Computed values

crystal	space group	system	method	remark	result	experiment
MgZr2Cu2	P4/mbm	-	r2SCAN	-	shear modulus 34 GPa; Young's modulus 92 GPa	-
Mg3In2Cl8	P63mc	-	HSE06	-	magnetic moment 0.00 μB per atom	-
CF	P63mc	-	r2SCAN+rVV10	-	density 3.22 g/cm³; energy above competing phases 310 meV/atom; cohesive energy 5.24 eV/atom	CF (phase not stated): density 2.7 g/cm³
OsSi2P4	Pc	-	an optimally tuned hybrid (PBE-based, with a spin-orbit correction)	-	theoretical excess of the least direct gap over the band gap, by the optimally tuned hybrid 0.34 eV	-
Cs3Be2AsS2	C2/m	-	HSE06+D3	-	theoretical least direct gap 2.84 eV; theoretical band gap with spin-orbit coupling 2.64 eV; density 4.34 g/cm³; energy above competing phases 55 meV/atom	-
Hf3Ti12WO32	P1	-	HSE06	-	volume 10.6 Å³ per atom	-
Ba3Lu2Cu2O5Te2	I4/mmm	-	SCAN	-	volume 19.5 Å³ per atom	-
Cs3LaH6	Fm-3m	-	HSE06	-	volume 28.7 Å³ per atom	-
(111)-oriented Li2Ir2Zn3Ga surface	Pn-3m	-	r2SCAN	-	surface energy 1.20 J/m²	-
Ba2NiF6	I4/mmm	-	r2SCAN+U+rVV10	-	theoretical least direct gap 5.10 eV	-
RbBa3Te3Br	P4/mmm	-	r2SCAN+rVV10	-	formation energy -2.05 eV per atom	-
Hf3Os4Sn	Im-3m	-	r2SCAN	-	magnetic moment 0.00 μB per atom	-
CoMnN2	I-42d	-	r2SCAN	-	density 5.74 g/cm³; energy above competing phases 52 meV/atom; cohesive energy 4.63 eV/atom; states at Fermi level 0.27 per eV per atom	-
Au2Ti2Ta2N3	R-3m	-	r2SCAN	-	bulk modulus 224 GPa	-
CsSi3P2	Cmc21	-	r2SCAN+rVV10	-	density 3.18 g/cm³; energy above competing phases 32 meV/atom; cohesive energy 4.05 eV/atom	-
wolframite-type ScTaO4	-	-	r2SCAN	-	formation energy -3.48 eV per atom	-
MnAuTe4	P2/m	-	PBEsol	-	largest atomic moment 2.46 μB; magnetisation 0.17 T; size of the spin polarisation at Fermi level 14 %; lead of parallel spins over the best other order 10 meV per magnetic atom	-
BaRuRhGe2	I-4m2	-	revTPSS	-	formation energy -0.61 eV per atom	-
GeF2	Pnma	anion: F	r2SCAN+D4	-	energy of hydrolysis to HF 0.02 eV per H₂O	-
CaZr4O9	C2/m	-	r2SCAN	-	magnetic moment 0.00 μB per atom	-
EuAl35ON35	P3m1	-	r2SCAN	the magnetic order is undecided	largest atomic moment 6.44 μB; magnetisation 0.11 T; lead of parallel spins over the best other order 0.0 meV per magnetic atom	-
Ca26GeS27	Fm-3m	-	HSE06	-	theoretical band gap with spin-orbit coupling 3.11 eV	-
(105)-oriented ScFe2Si2 surface	I4/mmm	-	r2SCAN	-	surface energy 1.90 J/m²	-
Ca5InGe9O24	Cm	-	HSE06	-	volume 11.7 Å³ per atom	-
Ni2Te	R3m	(0001) surface, no spin	r2SCAN	-	surface energy 0.10 J/m²	-
ReSi3P3	R3m	-	r2SCAN	-	magnetic moment 0.00 μB per atom	-
delafossite CuAlO2	R-3m	-	r2SCAN+rVV10	no self-trapped carrier was found	hole self-trapping energy 0.00 eV	-
(100)-oriented Zn2TaN3 surface	Cmc21	-	r2SCAN	-	surface energy 1.12 J/m²	-
AlMo(PO4)3	R-3	-	r2SCAN	-	volume 12.9 Å³ per atom	-
In7HfV7O28(CO4)	Cm	-	r2SCANh	-	magnetic moment 0.00 μB per atom	-
NiGe2O6	P42/mnm	-	r2SCAN	-	theoretical band gap 0.35 eV	-
CuTe	P-3m1	-	r2SCAN	-	formation energy -0.06 eV per atom	CuTe (Pmmn): formation enthalpy -23.5 kJ/mol, or -0.122 eV per atom (give or take 0.016, at 298 K, from the electromotive force of cells)